Sc2InN3 (Cmc21) by DFT (r2SCAN) → magnetization M 0.0 Bohr magnetons per atom
LaBi3O6 (P-1, no. 2) by r2SCAN+rVV10 → magnetization M 0.0 Bohr magnetons per atom
CrRuAl3 (Cmmm, no. 65) by DFT (r2SCAN) → magnetization M 0.0 Bohr magnetons per atom
TbTiTaN4 (P4/nmm, no. 129) by DFT (r2SCAN) (remark: 4f moments left out) → magnetization M 0.0 Bohr magnetons per atom
CsNiO2 (I-42d, no. 122) by r2SCAN+U → magnetization M 0.0 Bohr magnetons per atom
Cs2TlNiCl6 (P4/mmm, no. 123) by r2SCAN+rVV10 → magnetization M 0.0 Bohr magnetons per atom
AlSbO3S (R-3, no. 148) by r2SCAN+rVV10 → magnetization M 0.0 Bohr magnetons per atom
VCo3Pd2 (Pmmm) by DFT (r2SCAN) → magnetization M 0.7 Bohr magnetons per atom
Ti2GaSi (Amm2) by DFT (r2SCAN) → magnetization M 0.0 Bohr magnetons per atom
TaO (Pm-3m) by DFT (r2SCAN) → magnetization M 0.0 Bohr magnetons per atom
SrTiCu (P4/nmm, no. 129) by DFT (r2SCAN) (remark: the magnetic order is undecided) → magnetization M 0.1 Bohr magnetons per atom
Li8GeO3N2 (C2, no. 5) by DFT (r2SCAN) → magnetization M 0.0 Bohr magnetons per atom
Fe2AlB2 (P4/mbm, no. 127) by DFT (r2SCAN) → magnetization M 0.6 Bohr magnetons per atom; vs measured: Fe2AlB2 (orthorhombic Fe2AlB2 type, Cmmm): saturation moment per atom 0.5 μB (powder, SQUID magnetometry)
Cu5GaO3S (I4/mmm, no. 139) by r2SCAN+rVV10 → magnetization M 0.0 Bohr magnetons per atom
MgAu3Al5 (P4/nmm, no. 129) by DFT (r2SCAN) → magnetization M 0.0 Bohr magnetons per atom
CuCoInO4 (P1, no. 1) by r2SCAN+U (remark: the magnetic order is undecided) → magnetization M 0.1 Bohr magnetons per atom
Hf5C2 (P63/mmc) by DFT (r2SCAN) → magnetization M 0.0 Bohr magnetons per atom
Co5Ni4C (Immm) by DFT (r2SCAN) → magnetization M 1.1 Bohr magnetons per atom
ZrTi2Nb (P-3m1, no. 164) by DFT (r2SCAN) → magnetization M 0.0 Bohr magnetons per atom
CsAg5Te3 (P42/mnm) by HSEsol → magnetization M 0.0 Bohr magnetons per atom
ZrV2O4 (P4122, no. 91) by r2SCAN+U → magnetization M 0.0 Bohr magnetons per atom
ScTiSbO6 (P-31c, no. 163) by r2SCAN+rVV10 → magnetization M 0.0 Bohr magnetons per atom
Zn3Be2O5 (Pna21, no. 33) by DFT (r2SCAN) → magnetization M 0.0 Bohr magnetons per atom
cobalt diselenide (CoSe2) (Pbca, no. 61) by DFT (r2SCAN) → magnetization M 0.3 Bohr magnetons per atom
GaSn2Sb (R3m, no. 160) by r2SCAN+rVV10 → magnetization M 0.0 Bohr magnetons per atom
Cu3PdO4 (Cmmm, no. 65) by r2SCAN+U (remark: the magnetic order is undecided) → magnetization M 0.0 Bohr magnetons per atom
YAg3PdO4 (R3, no. 146) by r2SCAN+rVV10 → magnetization M 0.0 Bohr magnetons per atom
W2FeB2 (P4/mbm) by DFT (r2SCAN) → magnetization M 0.0 Bohr magnetons per atom
Hf6V2Ge (P63/mmc, no. 194) by DFT (r2SCAN) → magnetization M 0.0 Bohr magnetons per atom
NiMoO3 (C2, no. 5) by r2SCAN+U → magnetization M 0.0 Bohr magnetons per atom
TbV4Fe8 (I4/mmm) by DFT (r2SCAN) (remark: 4f moments left out) → magnetization M 0.9 Bohr magnetons per atom
Hg2Zn3O5 (Pc) by r2SCAN+rVV10 → magnetization M 0.0 Bohr magnetons per atom